Computed values

| Compound | Space group | Case | Theory | Remark | Volume [Å³/atom] | observed |
|---|---|---|---|---|---|---|
| Ta2CrIr | P4/mmm | -3.6% biaxial strain in the (001) plane | PET-OMAD-S (machine-learned potential) | - | 14.8 | - |
| CdAsP | I2$_{1}$2$_{1}$2$_{1}$ | - | PBEsol | - | 23.1 | - |
| SrCaO2 | P4/mmm | - | PET-OMat-S (machine-learned potential) | - | 16.0 | - |
| SiTe | Cmc2$_{1}$ | -2% biaxial strain in the (010) plane | r²SCAN+D3(BJ) | - | 28.0 | - |
| NaZnCl$_{3}$ | R-3 | - | LDA | - | 20.7 | - |
| F | Cmce | - | r²SCAN+D3(BJ) | doubtful: two programs disagree under rVV10 | 13.9 | - |
| MgCdZnO$_{3}$ | P3m1 | at 15 GPa | PBEsol | - | 11.9 | - |
| cubic LaH$_{2}$ | - | - | optPBE-vdW | - | 15.2 | volume 15.09 Å³/atom (diffraction) |
| Ga$_{4}$Te$_{5}$S | Cm | - | PBEsol | - | 31.7 | - |
| YHAt$_{2}$ | P6$_{3}$/mmc | - | PET-MAD-S 1.6+D3(BJ) (machine-learned potential) | - | 27.9 | - |
| D019 TiAl$_{3}$ | - | - | PET-OMat-S (machine-learned potential) | - | 15.9 | - |
| HfS$_{2}$ | P2$_{1}$/c | - | r2SCAN | - | 20.2 | - |
| Zr$_{2}$TiSSe$_{5}$ | Cm | at 0.5 GPa | r²SCAN+D3(BJ) | - | 23.5 | - |
| BaGeAs$_{2}$O$_{8}$ | C2/m | - | PET-MAD-S 1.6 (machine-learned potential) | - | 14.0 | - |
| NaAlSi | P4/nmm | - | PBEsol | - | 20.5 | volume 21.03 Å³/atom (diffraction) |
| MoIr$_{3}$Al$_{2}$ | P4/mmm | - | optPBE-vdW | - | 14.3 | - |
| MgAg2Cu | I4/mmm | -1.2% biaxial strain in the (110) plane | r²SCAN+SOC | - | 15.8 | - |
| PtZn$_{3}$ | Pmm2 | - | BEEF-vdW | - | 15.0 | - |
| SrAl$_{2}$S$_{4}$ | Cccm | - | r2SCAN | - | 23.7 | - |
| MgHg$_{3}$ZnTe$_{5}$ | R3m | - | PBEsol | - | 32.9 | - |
| RbAgPo | P4/nmm | - | r2SCAN | - | 35.5 | - |
| KAgPbF$_{6}$ | P312 | - | BEEF-vdW | - | 20.2 | - |
| Sr$_{2}$ZnO$_{2}$Br$_{2}$ | C2/m | - | HSE06 | - | 22.2 | - |
| Cs2KRbS2 | P-4m2 | - | LDA | - | 37.7 | - |